Calculated properties

CsCl-type VRu by vdW-DF-cx => volume 13 Å³/atom [experiment: volume = 13.50 Å³/atom (diffraction)]
NpCu₄Al₈ in I4/mmm, tetragonal, +4.5% biaxial strain in the (001) plane by PBEsol (remark: doubtful) => density of states within about 0.4 eV of the Fermi level 0.699 states/eV per atom, spin polarisation near the Fermi level 52.67 %
Cd₆TiO₈ in Fm-3m, cubic, at 2 GPa by r2SCAN => calculated smallest direct gap 0.807 eV
ScTi₄Ga₅ in P4/mmm, tetragonal by r2SCAN => density of states within about 0.2 eV of the Fermi level 0.614 states/eV per atom, spin polarisation near the Fermi level 9.39 %, largest spin moment on one atom 0.304 μB
Rb₂Li₂SeTe in P4mm, tetragonal by SevenNet-0 (machine-learned potential) => lowest optical phonon at the zone centre (negative if imaginary) 53.02 cm⁻¹
Hf₄AlC₂Se in P-6m2, hexagonal, -0.75% biaxial strain in the (0001) plane by optB86b-vdW => density of states within about 0.2 eV of the Fermi level 0.200 states/eV per atom
CsCuGeF₆ in P312, trigonal by PBEsol (remark: doubtful) => mean electronic relative permittivity 2.266, long-wavelength refractive index (mean over directions) 1.506
silver metasilicate in P2₁2₁2₁, orthorhombic, -0.75% biaxial strain in the (001) plane by B3LYP => calculated smallest direct gap 2.414 eV
Si₁₃C in Imm2, orthorhombic, at 15 GPa by MEAM (force field) => volume 17 Å³/atom
N in R-3c, +3.6% shear strain between [1-100] and [11-20] by HSE06+D3(BJ) => calculated smallest direct gap 9.438 eV [experiment: N2 (Pa-3): optical gap = 8.5 eV (film, 6 K, VUV absorption)]
Mg₃Y₄Ag in P4/mmm, tetragonal, -1.5% biaxial strain in the (110) plane by PBEsol => calculated band gap 0.0 eV
cubic Laves phase Au₂Pb, -1.5% biaxial strain in the (001) plane by PET-OMat-S (machine-learned potential) => energy relative to the unstrained cell 0.789 meV/atom, mean in-plane stress, positive in tension -0.411 GPa